First-principles data

compound & symmetry & functional & remark & highest phonon wavenumber at q = 0 (without LO–TO splitting) [cm-1] & measured \\
\hline
BN & P-6m2 & LDA & without LO-TO splitting & 1398 & BN (hexagonal, AA' stacking, P63/mmc): highest zone-centre phonon = 1367 cm⁻¹ (infrared spectroscopy) \\